r2SCAN+D3(BJ)-ATM gives a neutral H interstitial in Sc5In2AlN8 in P2/m (32-atom cell) a calculated widest gap near the Fermi level of 1.627 eV and a calculated gap between filled and empty levels of 0.000 eV.
GW (G0W0@r2SCAN) predicts that zirconium on the mercury site (ZrHg) in wurtzite-stannite Cu₂HgS₄Si (sublattice concentration 1/4) has a calculated widest gap near the Fermi level of 0.944 eV and a calculated gap between filled and empty levels of 0.944 eV.
HSE gives germanium on the thallium site (GeTl) in trigonal Pd₂Se₃Tl in P3̄m1 (sublattice concentration 1/6) (remark: doubtful) a calculated widest gap near the Fermi level of 0.591 eV.
LDA predicts that yttrium on the barium site (YBa) in rhombohedral Ba₂LaO₆Ta in R3̄ (sublattice concentration 1/8) has a calculated widest gap near the Fermi level of 3.612 eV and a calculated gap between filled and empty levels of 0.000 eV.
HISS gives Er replacing In in InSiTe3 in P-31m (substitution level 1/6) (remark: doubtful) a calculated widest gap near the Fermi level of 1.153 eV and a calculated gap between filled and empty levels of 1.153 eV.
When undoped Au4S3Tl2 (phase not stated) is measured, the band gap is 1.63 eV (direct). HISS gives nickel on the gold site (NiAu) (site 2 of 2) in orthorhombic Au₄S₃Tl₂ in Pmmn (sublattice concentration 1/16) (remark: doubtful: the cell isn't fully relaxed) a calculated widest gap near the Fermi level of 1.907 eV, a calculated gap between filled and empty levels of 1.907 eV, a net spin moment of the cell of 1 μB and a largest spin moment on one atom of 0.919 μB.
Measurements on CdCu2S4Si (Pmn21) find a band gap of 2.45 eV (orthorhombic). r2SCAN+rVV10 gives wurtz-stannite CdCu₂S₄Si a calculated widest gap near the Fermi level of 1.401 eV and a calculated gap between filled and empty levels of 1.401 eV.
GGA-PBEsol predicts that boron on the silicon site (BSi) in monoclinic O₅SiW in C2/c (sublattice concentration 1/4) has a calculated widest gap near the Fermi level of 2.456 eV and a calculated gap between filled and empty levels of 0.000 eV.
As measured, In0.5Ga0.5N (alloy, wurtzite, P63mc) has a band gap of 1.75 eV (film, 295 K, optical absorption). HISS predicts that a neutral Ga vacancy (site 2 of 2) in InGaN2 in Amm2 (32-atom cell) has a calculated widest gap near the Fermi level of 1.187 eV, a calculated gap between filled and empty levels of 1.187 eV, a net spin moment of the cell of 3 μB and a largest spin moment on one atom of 0.778 μB.
HSE gives sodium on the lithium site (NaLi) in rhombohedral Li₆O₆U in R3̄m (dopant: Na, 8.33%) a calculated widest gap near the Fermi level of 4.171 eV and a calculated gap between filled and empty levels of 4.171 eV.
RS-DDH gives silver on the calcium site (AgCa) (4-fold site) in monoclinic Ca₂LaO₆Ta in Pc (sublattice concentration 1/8) a calculated widest gap near the Fermi level of 3.553 eV, a calculated gap between filled and empty levels of 2.601 eV, a net spin moment of the cell of 1 μB and a largest spin moment on one atom of 0.431 μB.
HSEsol predicts that monoclinic As₃CuO₈ in C2/m has a calculated widest gap near the Fermi level of 0.986 eV and a calculated gap between filled and empty levels of 0.986 eV.
HSE predicts that Se substituting for Cl (site 5 of 6) in Li2AgMnCl6 in P1 (5.56% Se) (remark: doubtful) has a calculated widest gap near the Fermi level of 1.697 eV, a calculated gap between filled and empty levels of 0.700 eV, a net spin moment of the cell of 11 μB and a largest spin moment on one atom of 4.140 μB.
HSE gives a neutral scandium-on-indium antisite (ScIn) (site 1 of 2) in rhombohedral CrIn₂S₆Sc in R3 (40-atom host supercell) a calculated widest gap near the Fermi level of 2.383 eV, a calculated gap between filled and empty levels of 2.383 eV, a net spin moment of the cell of 12 μB and a largest spin moment on one atom of 2.962 μB.
r²SCAN gives a neutral Ti vacancy in ZnTiN2 in I-42d (40-atom cell) a calculated widest gap near the Fermi level of 0.933 eV and a calculated gap between filled and empty levels of 0.491 eV.
In experiments on undoped Ba3OSi (orthorhombic inverse perovskite, Pnma), the band gap is 0.62 eV (ceramic, 300 K, diffuse reflectance). HSE predicts that germanium on the silicon site (GeSi) in orthorhombic Ba₃OSi in Imma (sublattice concentration 1/6) has a calculated widest gap near the Fermi level of 0.375 eV and a calculated gap between filled and empty levels of 0.375 eV.
DD-r2SCANH gives a neutral vacant tellurium site (VTe) (next to 2 Cd, 1 Hg and 1 Zn) in monoclinic Cd₃HgTe₆Zn₂ in Pm (24-atom host supercell) a calculated widest gap near the Fermi level of 1.587 eV and a calculated gap between filled and empty levels of 1.587 eV.
HSE gives neutral oxygen at an interstitial site (Oᵢ) in monoclinic Ge₄SSe₄Sn in Cm (30-atom host supercell) a calculated widest gap near the Fermi level of 0.295 eV and a calculated gap between filled and empty levels of 0.000 eV.
HSE predicts that tellurium on the sulfur site (TeS) (site 2 of 2) in orthorhombic PSY in Pnma (sublattice concentration 1/16) has a calculated widest gap near the Fermi level of 0.875 eV and a calculated gap between filled and empty levels of 0.875 eV.
HSE predicts that CdZn3SnO6 in R3m has a calculated widest gap near the Fermi level of 1.340 eV and a calculated gap between filled and empty levels of 1.340 eV.
HSE gives a neutral vacant cadmium site (VCd) in tetragonal Cd₆MgSe₈Zn in I4̄m2 (32-atom host supercell) (remark: doubtful: the moment doesn't fit the electron count, so bands are partly filled on this k-mesh) a calculated widest gap near the Fermi level of 1.311 eV, a calculated gap between filled and empty levels of 0.000 eV, a net spin moment of the cell of 1.75 μB and a largest spin moment on one atom of 0.300 μB.
HSE gives a neutral antimony-on-indium antisite (SbIn) in orthorhombic Al₃InP₂Sb₂ in Cmm2 (32-atom host supercell) a calculated widest gap near the Fermi level of 0.594 eV and a calculated gap between filled and empty levels of 0.594 eV.
PBE0 gives a neutral indium-on-aluminum antisite (InAl) (site 1 of 2) in monoclinic Al₂In₃Sb₅ in Cm (30-atom host supercell) a calculated widest gap near the Fermi level of 1.531 eV and a calculated gap between filled and empty levels of 1.531 eV.
As measured, As2SSe2 (amorphous) has an optical gap of 1.62 eV (298 K, glass; edge at 15% transmission, 0.178 cm thick (absorption about 8 cm-1), optical transmission). r2SCAN+D4 predicts that rhombohedral As₂SSe₂ in R3̄m has a calculated widest gap near the Fermi level of 0.624 eV and a calculated gap between filled and empty levels of 0.624 eV.